First-principles data

Li2TaNbO6 (R-3, No. 148) | PBEsol | effective mass of electrons 0.62 m_0
rock-salt titanium monocarbide (Fm-3m, No. 225), at 7.5 GPa | GFN1-xTB (tight binding) | atomic volume 9.5 A^3/atom [lab value: TiC (Fm-3m) at ambient pressure: volume 10.13 Å³/atom (diffraction)]
MnFe2Co8Ni (Cmm2, No. 35), -3.6% biaxial strain in the (001) plane, other dimensions held | SevenNet-l3i5 (machine-learned potential) | E_strained − E_unstrained 28.27 meV/atom | mean biaxial stress (tension positive) -7.785 GPa
TiSi2O6 (C2, No. 5), +1.5% biaxial strain in the (001) plane | MACE-MPA-0+D3(BJ) (machine-learned potential) | atomic volume 14.7 A^3/atom
NaNb4O5F (P4/mmm, No. 123) | r2SCAN | atomic volume 12.9 A^3/atom
RuCuAl2 (Amm2, No. 38), -1% biaxial strain in the (001) plane | PBE | N(E) within ~0.4 eV of EF 0.333 states/eV per atom
SrFe2HfO6 (R3, No. 146) | r2SCANh | total magnetic moment per atom 0.00 μB/atom
MgZn2S2Se (P3m1, No. 156), +3% biaxial strain in the (0001) plane | GW (G₀W₀@PBEsol) | theoretical smallest direct gap 2.443 eV
InAl3P2As2 (Pmm2, No. 25), at 0.5 GPa | BLYP | theoretical band gap 1.30 eV
BaPbZr2O6 (Amm2, No. 38), -3% biaxial strain in the (100) plane, other dimensions held | PBEsol | E_strained − E_unstrained 34.05 meV/atom | mean biaxial stress (tension positive) -13.18 GPa
PtSeTe (P-3m1, No. 164), P-3m1 order with 50% unlike pairs | r2SCAN+D3(BJ) | N(E) within ~0.4 eV of EF 0.329 states/eV per atom
Al2SnO5 (Pnma) | PBEsol | formation energy from the elements -2.44 eV/atom
aluminium phosphide (P-6m2, No. 187), at 2 GPa | GFN1-xTB (tight binding) | enthalpy difference with respect to the P63/mmc structure -132.3 meV/atom
RhCo (R-3m, No. 166), -1% uniaxial strain along [1-100] | CHGNet 0.3.0 (machine-learned potential) | E_strained − E_unstrained 0.544 meV/atom | uniaxial stress σ (positive in tension) -1.338 GPa
BaSrTiRuO6 (P4mm, No. 99), -1.5% biaxial strain in the (110) plane | vdW-DF2 | N(E) within ~0.2 eV of EF 0.387 states/eV per atom
BaSrF4 (P4/nmm, No. 129), -0.5% biaxial strain in the (001) plane | PBEsol | lowest zone-centre optic mode frequency (negative when imaginary) 64.75 cm-1 | average high-frequency dielectric constant 2.363 | static refractive index n(0) averaged over directions 1.537 | birefringence (ne − no) 0.005
Ta3MoO8 (Immm), at 20 GPa | PBEsol | lattice constant a 5.557 Å | b 6.820 Å | cell parameter along the c axis 6.837 Å | density ρ 9.828 g/cm³ | mean nearest-neighbour (NN) spacing 1.954 Å
CsLaSi4 (Pmmm, No. 47) | PET-OMat-S (machine-learned potential) | formation energy from the elements -0.23 eV/atom
Sc5InN6 (P2/m, No. 10), +1% uniaxial strain along [010] | MACE-MPA-0 (machine-learned potential) | lowest zone-centre optic mode frequency (negative when imaginary) 117.9 cm-1
BaSrHf2O6 (P4/mmm, No. 123) | PBEsol | formation energy from the elements -3.39 eV/atom
rock-salt zinc(II) oxide, +1.6% biaxial strain in the (001) plane, other dimensions held | WC | hole effective mass (harmonic mean over directions) 0.765 m_0 [lab value: unstrained ZnO (P63mc): hole mass 0.59 m_e (overall value)]
MnCoF4 (Cmm2), +1.6% uniaxial strain along [010] | PBE | atomic volume 12.9 A^3/atom
CrMnB8 (C2/m, No. 12), +1.2% uniaxial strain along [100] | PBE | longest B bond length in the first coordination shell 2.219 Å | strain averaged over the two transverse directions -0.260 %
SnGe7Se8 (Cm, No. 8), +1.6% biaxial strain in the (001) plane | r2SCAN+rVV10 | lattice constant a 9.204 Å | b 7.814 Å | cell parameter along the c axis 11.03 Å | density ρ 5.272 g/cm³ | mean nearest-neighbour (NN) spacing 2.564 Å | shortest Se–X distance (X in the first shell) 2.540 Å